Computed values

compound, space group, functional, mean atomic volume [A^3/atom], experiment
InAsO4, P2/c, r2SCAN+rVV10, 11, -
BeSiTi, No. 62, DFT-r2SCAN, 12, -
Zr, No. 194, DFT-r2SCAN, 24, Zr (Im-3m): volume = 23.72 Å³/atom (diffraction)
Mn3NaSi3, No. 176, DFT-r2SCAN, 14, -